Crystal & Symmetry & Case & Functional & Computed E$_{gap}$ [eV] & measured \\
\hline
cubic Be$_{2}$C (diberyllium carbide) & Fm-3m & - & DFT-HSE06 & 1.91 & - \\
triclinic PtC$_{2}$O$_{4}$N$_{3}$H$_{8}$Cl$_{2}$ & P-1 & - & DFT-HSE06 & 3.42 & - \\
ZnGa2S4 & P-42m & - & DD-r2SCANH with spin-orbit coupling & 3.67 & - \\
rhombohedral Mo$_{2}$O$_{3}$ (dimolybdenum trioxide) & R-3c & - & DFT-HSE06 & 0.39 & - \\
triclinic GaLiMo$_{2}$O$_{8}$ & P-1 & - & DFT-HSE06 & 4.80 & - \\
tetragonal Cd$_{3}$Te$_{4}$Zn & I-42m & - & G0W0 with spin-orbit coupling & 1.75 & - \\
monoclinic NaO$_{8}$W$_{2}$Y & C2/m & - & DFT-HSE06 & 5.13 & - \\
wollastonite (CaSiO3) & P-1 & - & QSGW & 9.65 & - \\
triclinic Be$_{2}$(BO$_{3}$)(OH)·H$_{2}$O & P1 & - & DFT-HSE06 & 7.48 & - \\
cubic dirubidium selenide & - & - & DFT-HSE06 & 2.72 & - \\
trigonal CrS$_{6}$Ta$_{2}$ & P-31m & - & r2SCAN+rVV10 & 0.00 & - \\
trigonal AuLaMgP$_{2}$ & P3m1 & - & DFT-r2SCAN & 0.61 & - \\
tetragonal AlBiCl$_{4}$Te & I-4 & - & DFT-r2SCAN & 2.43 & - \\
rock-salt zinc monoxide & Fm-3m & - & DFT-HSE06 & 2.74 & ZnO (phase not stated): band gap 3.37 eV (direct, bulk, approximate) \\
TaPt2 & Cmcm & - & DFT-r2SCAN & 0.00 & - \\
rhombohedral As$_{2}$SiTe$_{4}$ & R-3m & - & DFT-HSE06 & 0.21 & - \\
tetragonal La$_{2}$MnSb$_{4}$ & P-4m2 & - & r2SCAN+rVV10 & 0.00 & - \\
SrSiO3 & Pm-3m & - & DFT-HSE06 & 4.84 & - \\
baddeleyite-type niobium(V) oxynitride & - & - & DFT-r2SCAN & 1.98 & NbON (P21/c): optical gap 2.1 eV (at an unstated temperature, on a film) \\
monoclinic O$_{7}$SnZr$_{3}$ & P2$_{1}$/m & - & DFT-r2SCAN & 3.08 & - \\
tetragonal CsNaTe & P4/nmm & - & G0W0 with spin-orbit coupling & 3.60 & - \\
triclinic FeN$_{2}$Sr$_{2}$ & P-1 & - & DFT-r2SCAN & 0.39 & - \\
calcite-type aluminium orthoborate & - & - & DFT-HSE06 & 7.97 & - \\
hexagonal AgBa$_{3}$N & P6$_{3}$/mmc & - & DFT-HSE06 & 0.00 & - \\
monoclinic AsBe$_{2}$P$_{3}$Si$_{2}$ & C2 & - & G0W0 with spin-orbit coupling & 1.91 & - \\
monoclinic BiO$_{9}$V$_{3}$ & C2 & nonmagnetic calculation & DFT-r2SCAN & 2.72 & - \\
tetragonal Au$_{2}$O$_{8}$Sr$_{5}$ & I4/mmm & - & DFT-HSE06 & 2.97 & - \\
triclinic Al$_{6}$HfLu$_{17}$O$_{36}$ & P1 & - & DFT-r2SCAN & 0.65 & - \\
rhombohedral Cr$_{5}$O$_{14}$Sr$_{5}$ & R-3m & - & DFT-HSE06 & 0.00 & - \\
hexagonal KCa(CO$_{3}$)F (potassium calcium fluorocarbonate) & P-6m2 & - & DFT-HSE06 & 6.22 & - \\
monoclinic In$_{15}$IrS$_{8}$Se$_{16}$ & Cm & - & DFT-HSE06 & 1.65 & - \\
B1 baria & - & - & r2SCAN+rVV10 & 2.27 & band gap 4.0 eV (rocksalt) \\